formula, space group, case, method, remark, result, measured
rhombohedral ZrTaSi₂, "R3̄m, #166", -, PBE, -, C13 116.7 GPa; C33 169.8 GPa; C44 102.8 GPa; unscreened plasma energy averaged over polarisation directions 4.342 eV; intraband plasma energy for polarisation parallel to the basal plane 4.372 eV; c-axis Drude plasma frequency 4.281 eV, -
Al2SbAs, P-4m2, -, LDA, -, C13 49.08 GPa; C33 92.92 GPa; C44 43.16 GPa, -
trigonal ordered InSe₀.₅S₀.₅, "P3̄m1, #164", -, LDA, -, C13 15.38 GPa; C33 40.31 GPa; C44 9.56 GPa; isotropic Poisson ratio (VRH) 0.283, -
HgZnS2, P63mc, -, PBEsol, -, C13 47.86 GPa; C33 128.5 GPa; C44 19.64 GPa; isotropic Poisson ratio (VRH) 0.350; longitudinal wave speed c_L in a polycrystal 3.953 km s⁻¹; v_t (polycrystal) 1.898 km s⁻¹, -
tetragonal ordered Hf₀.₅Zr₀.₅N, "P4/mmm, #123", lattice fixed to that of HfTiN₂, PBE, -, C13 159.7 GPa; C33 882.0 GPa; C44 129.2 GPa; isotropic Poisson ratio (VRH) 0.284; longitudinal wave speed c_L in a polycrystal 7.556 km s⁻¹; v_t (polycrystal) 4.153 km s⁻¹, -
tetragonal ZrZn₂In, "P4/mmm, #123", -, PBEsol, -, C13 68.95 GPa; C33 162.2 GPa; C44 71.70 GPa; isotropic Poisson ratio (VRH) 0.243; longitudinal wave speed c_L in a polycrystal 4.921 km s⁻¹; v_t (polycrystal) 2.865 km s⁻¹, -
SnSi5C6, P3m1, -, GFN1-xTB (tight binding), -, C13 82.83 GPa; C33 425.7 GPa; C44 96.18 GPa, -
CdH2O2, P-3m1, -, r²SCAN+rVV10, -, C13 31.28 GPa; C33 67.61 GPa; C44 22.67 GPa; isotropic Poisson ratio (VRH) 0.298, -
BaAlPb, P-6m2, -, PBEsol, -, C13 17.85 GPa; C33 49.28 GPa; C44 26.86 GPa; isotropic Poisson ratio (VRH) 0.221; longitudinal wave speed c_L in a polycrystal 3.263 km s⁻¹; v_t (polycrystal) 1.952 km s⁻¹, -
L10 NiZn, -, -, PBE, -, C13 134.1 GPa; C33 173.3 GPa; C44 103.6 GPa; unscreened plasma energy averaged over polarisation directions 6.203 eV; intraband plasma energy for polarisation parallel to the basal plane 5.337 eV; c-axis Drude plasma frequency 7.646 eV, -
WHfSi2, P-6m2, -, PBE, -, C13 156.7 GPa; C33 286.0 GPa; C44 130.9 GPa; isotropic Poisson ratio (VRH) 0.293; longitudinal wave speed c_L in a polycrystal 4.940 km s⁻¹; v_t (polycrystal) 2.673 km s⁻¹, -
trigonal ordered ZnSe₀.₅Te₀.₅, "P3m1, #156", -, PBEsol+U, -, C13 31.89 GPa; C33 108.7 GPa; C44 20.59 GPa, -
Y2ScInN4, R3m, -, PBEsol, -, C13 95.35 GPa; C33 339.9 GPa; C44 95.75 GPa; isotropic Poisson ratio (VRH) 0.250; longitudinal wave speed c_L in a polycrystal 7.205 km s⁻¹; v_t (polycrystal) 4.159 km s⁻¹, -
hexagonal WMoS₂Se₂, "P6̄m2, #187", -, GFN1-xTB (tight binding), doubtful: it relaxed to a cell whose proportions differ from the given one's by over 8%, C13 10.72 GPa; C33 90.43 GPa; C44 11.96 GPa, -
Tl2ClBr, P4/mmm, -, LDA, -, C13 25.72 GPa; C33 53.15 GPa; C44 13.13 GPa; isotropic Poisson ratio (VRH) 0.329; longitudinal wave speed c_L in a polycrystal 2.574 km s⁻¹; v_t (polycrystal) 1.299 km s⁻¹, -
rhombohedral CaHgC₂O₆, "R3̄, #148", -, PBEsol, -, C13 65.22 GPa; C33 80.27 GPa; C44 21.73 GPa; isotropic Poisson ratio (VRH) 0.382; longitudinal wave speed c_L in a polycrystal 4.800 km s⁻¹; v_t (polycrystal) 2.096 km s⁻¹, -
trigonal InGaAlP₃, "P3m1, #156", -, LDA, -, C13 43.51 GPa; C33 161.5 GPa; C44 38.53 GPa; isotropic Poisson ratio (VRH) 0.271; Vickers hardness (empirical model) 6.671 GPa; longitudinal wave speed c_L in a polycrystal 5.986 km s⁻¹, -
trigonal ordered ZnSe₀.₇₅Te₀.₂₅, "P3m1, #156", -, LDA, -, C13 38.04 GPa; C33 128.1 GPa; C44 23.76 GPa; isotropic Poisson ratio (VRH) 0.308; longitudinal wave speed c_L in a polycrystal 4.316 km s⁻¹; v_t (polycrystal) 2.273 km s⁻¹, -
bct Sn, I4/mmm, -, LDA, -, C13 53.93 GPa; C33 84.00 GPa; C44 14.29 GPa; isotropic Poisson ratio (VRH) 0.384; longitudinal wave speed c_L in a polycrystal 3.173 km s⁻¹; v_t (polycrystal) 1.378 km s⁻¹, "Sn (I41/amd): longitudinal speed of sound 3400 m/s, or 3.4 km/s (298 K, approximate typical value), transverse speed of sound 1.67 km/s (298 K); Sn (β (white), I41/amd): Poisson's ratio 0.332"
trigonal BeZn₃S₄, "P3m1, #156", -, PBE, -, C13 48.79 GPa; C33 156.1 GPa; C44 33.78 GPa, -
gamma-CuTi-type ZrAg, -, -, PBEsol, -, C13 100.7 GPa; C33 164.5 GPa; C44 78.04 GPa; isotropic Poisson ratio (VRH) 0.308; longitudinal wave speed c_L in a polycrystal 4.764 km s⁻¹; v_t (polycrystal) 2.509 km s⁻¹, -
hcp silver, -, -, BLYP, -, C13 54.63 GPa; C33 126.9 GPa; C44 19.66 GPa; isotropic Poisson ratio (VRH) 0.377; longitudinal wave speed c_L in a polycrystal 3.374 km s⁻¹; v_t (polycrystal) 1.498 km s⁻¹, "Ag (Fm-3m): Poisson's ratio 0.38 (bulk), longitudinal speed of sound 3704 m/s (293 K), transverse speed of sound 1590 m/s (from measured elastic properties)"
GaAlSb2, R3m, -, r2SCAN, -, C13 26.89 GPa; C33 110.7 GPa; C44 28.49 GPa; isotropic Poisson ratio (VRH) 0.251; Vickers hardness (empirical model) 4.926 GPa; longitudinal wave speed c_L in a polycrystal 4.506 km s⁻¹, "Al0.5Ga0.5Sb (alloy, F-43m): Knoop hardness 335 kgf/mm² (polycrystal)"
rhombohedral BiSbSe₃, "R3m, #160", -, r²SCAN+D4, -, C13 17.36 GPa; C33 32.98 GPa; C44 16.69 GPa, -
trigonal Al₆P₅As, "P3m1, #156", -, PBEsol, -, C13 45.55 GPa; C33 161.6 GPa; C44 39.18 GPa, -
trigonal Be₂Zn₂S₃Se, "P3m1, #156", -, PBE, -, C13 39.83 GPa; C33 165.8 GPa; C44 33.08 GPa; isotropic Poisson ratio (VRH) 0.277; longitudinal wave speed c_L in a polycrystal 5.817 km s⁻¹; v_t (polycrystal) 3.232 km s⁻¹, -
HSe, P41212, -, r²SCAN+D3(BJ), -, C13 8.43 GPa; C33 17.04 GPa; C44 9.64 GPa; isotropic Poisson ratio (VRH) 0.296, -
LaLi2, P6/mmm, -, PBE, -, C13 10.96 GPa; C33 43.10 GPa; C44 11.77 GPa; isotropic Poisson ratio (VRH) 0.265; longitudinal wave speed c_L in a polycrystal 3.376 km s⁻¹; v_t (polycrystal) 1.909 km s⁻¹, -
MgSiO3, R32, -, PBEsol, -, C13 107.7 GPa; C33 457.9 GPa; C44 129.7 GPa; isotropic Poisson ratio (VRH) 0.251; longitudinal wave speed c_L in a polycrystal 10.07 km s⁻¹; v_t (polycrystal) 5.811 km s⁻¹, "MgSiO3 (Pbca): Poisson's ratio 0.215 (295 K, Voigt-Reuss-Hill average of measured elastic constants); MgSiO3 (perovskite, Pnma): longitudinal speed of sound 11.1 km/s (298 K), transverse speed of sound 6.69 km/s (298 K)"
tetragonal NaAgCl₂, "P4/mmm, #123", -, PBE, -, C13 23.26 GPa; C33 53.18 GPa; C44 9.92 GPa; isotropic Poisson ratio (VRH) 0.346; longitudinal wave speed c_L in a polycrystal 3.577 km s⁻¹; v_t (polycrystal) 1.737 km s⁻¹, -
hexagonal HfNbN₂, "P6̄m2, #187", -, PBE, -, C13 143.3 GPa; C33 566.5 GPa; C44 131.2 GPa; isotropic Poisson ratio (VRH) 0.259; longitudinal wave speed c_L in a polycrystal 6.707 km s⁻¹; v_t (polycrystal) 3.823 km s⁻¹, -
tetragonal CaCuO₂, "P4/mmm, #123", -, PBEsol, -, C13 34.39 GPa; C33 190.4 GPa; C44 39.39 GPa; isotropic Poisson ratio (VRH) 0.278; longitudinal wave speed c_L in a polycrystal 6.835 km s⁻¹; v_t (polycrystal) 3.793 km s⁻¹, -